Simulation summary

1. CaAc2S4 [I-42d]: r²SCAN ρ_calc 5.79 g/cm^3, cohesive energy (E_coh) 5.48 eV per atom
2. promethium indium telluride Pm₂InTe [Cmcm, #63]: r²SCAN shear modulus μ 33 GPa, elastic modulus (E) 84 GPa
3. yttrium tin sulfide Y₆SnS₄ [Cmcm, #63], (130)-oriented surface: r²SCAN (remark: on (130), next to Y) r2SCAN H₂* dissociation barrier 0.07 eV, r2SCAN energy of H₂ fragments coadsorbed on neighboring sites -1.17 eV, ETS(H₂ dissociation, r²SCAN) -0.13 eV
4. copper metagermanate [P2₁/c, #14]: r2SCAN+U+rVV10 calculated Eg 1.9 eV; vs experiment: CuGeO3 (Pmma): optical gap = 3.5 eV (roughly, at an unstated temperature, from the absorption edge)
5. chalcopyrite ZnSiP2 [I-42d]: HSE06 with spin-orbit coupling calculated Eg 2.0 eV; vs experiment: band gap = 2.07 eV (chalcopyrite, 298 K, pseudodirect, possibly indirect)
6. Sc₄SbTe₃ [I4/mmm, #139]: r2SCAN+rVV10 magnetic moment per atom 0.0 μB per atom
7. HfAsTe [Immm, #71]: r²SCAN shear modulus μ 64 GPa, elastic modulus (E) 154 GPa
8. Sb₂SiTe₄ [R3̄m, #166]: rev-vdW-DF2 atomic volume 30 Å^3/atom
9. AgCuZnSnTe₄ [I4̄, #82]: r2SCAN+rVV10 ρ_calc 6.02 g/cm^3, cohesive energy (E_coh) 3.05 eV per atom
10. lithium lanthanum nickel oxide LiLa₄NiO₈ [Cmmm, #65]: r²SCAN E_form -3.1 eV per atom
11. Sc₄Bi₃ intermetallic [I4̄3d, #220]: r2SCAN+rVV10 maximum atomic magnetic moment μ_max 0.52 Bohr magnetons, net magnetization 0.20 T, abs(P(EF)) 98 %, E(lowest non-FM order) − E(FM) 47 meV per magnetic atom
12. K2ZnTe2 [Ibam]: an optimally tuned hybrid (PBE-based, with a spin-orbit correction) calculated band gap indirectness (E_dir − Eg) from the optimally tuned hybrid 0.21 eV
13. Sm₂ErGa₂ intermetallic [P4/mbm, #127]: r²SCAN shear modulus μ 39 GPa, elastic modulus (E) 98 GPa
14. Li3YCu8 [P3m1]: r²SCAN (remark: +1.77 eV on another face) r²SCAN adsorption energy difference ΔE_H* − ΔE_S* 2.32 eV
15. hafnium zinc antimonide Hf₂ZnSb₃ [P4̄m2, #115]: r²SCAN shear modulus μ 55 GPa, elastic modulus (E) 139 GPa
16. ordered Mg₀.₇₅Cd₀.₂₅S [P4̄3m, #215], silver at the magnesium position (AgMg): r2SCAN, against HSE06's band edges acceptor ionization energy 1.69 eV, defect PL peak position 1.73 eV, classical carrier capture barrier ΔEb 2.14 eV
17. iridium(IV) sulfide [Pnma, #62]: r²SCAN elongation of the equilibrium morphology 1.45, flatness of the equilibrium crystal shape 1.18, surface area fraction of the dominant form on the equilibrium crystal shape 23 %, area-weighted mean surface energy from the Wulff construction 0.979 J m-2, energy of formation of a 5 nm nanocrystal -0.385 eV per atom, particle sphericity from the Wulff construction 0.91
18. lithium cadmium indium sulfide LiCd₂InS₄ [Cm, #8]: r²SCAN ρ_calc 4.07 g/cm^3, energy above the convex hull of competing phases 21 meV/atom, cohesive energy (E_coh) 3.19 eV per atom
19. Sc5Cu2 [I4/mmm], (107) surface: r²SCAN electron work function 3.7 eV
20. cesium silver zirconium telluride Cs₂Ag₂ZrTe₄ [C222, #21]: DD-RSH-CAM with spin-orbit coupling calculated Eg 2.4 eV
21. orthorhombic BiSbSe₃ [Pnma, #62]: r2SCAN+rVV10 shear modulus μ 15 GPa, elastic modulus (E) 39 GPa
22. ruthenium aluminum boride Ru₄Al₃B₂ [P4/mmm, #123]: r²SCAN magnetic moment per atom 0.0 μB per atom
23. strontium gallium germanide Sr₃GaGe₃ [C2/m, #12]: r²SCAN magnetic moment per atom 0.0 μB per atom
24. lanthanum copper silicide La₃CuSi₂ [Pnma, #62], (101)-oriented surface: r2SCAN+rVV10 electron work function 2.6 eV
25. MnCo₅Ga₄ intermetallic [R3̄m, #166], (112̄0)-oriented surface: PET-MAD, on structures that it relaxed and DFT didn't (remark: on (11−20), next to Co, Ga and Mn) N₂ dissociation barrier starting from the gas-phase molecule, with energies and relaxed structures from a machine-learned interatomic potential 0.43 eV, activation energy for N₂* dissociation (ML potential energies and geometries) 1.32 eV, transition-state energy for N₂ dissociation (MLIP energies and geometries) 0.43 eV
26. η-Nb3Fe3N [Fd-3m], (110) surface: r2SCAN+rVV10 surface formation energy 3.0 J m-2
27. ordered Hg₀.₅Cd₀.₅Te [I4̄2d, #122]: r²SCAN ρ_calc 6.68 g/cm^3, energy above the convex hull of competing phases 5 meV/atom, cohesive energy (E_coh) 1.90 eV per atom
28. La9Ni5O19 [Fmm2]: r2SCAN+U maximum atomic magnetic moment μ_max 1.61 Bohr magnetons, net magnetization 0.00 T, E(lowest non-FM order) − E(FM) -5 meV per magnetic atom
29. Sr2PbV2O8 [R3m]: r2SCAN+U magnetic moment per atom 0.0 μB per atom
30. thorium digermanide [Cmcm, #63], (111)-oriented surface: r²SCAN surface formation energy 0.9 J m-2
31. Au₈Ga intermetallic [I4/mmm, #139]: r²SCAN atomic volume 17 Å^3/atom
32. V4Ge2C [P-62m], (11-20) surface: r²SCAN H₂O adsorption energy ΔE_ads in the molecular state from r2SCAN -1.31 eV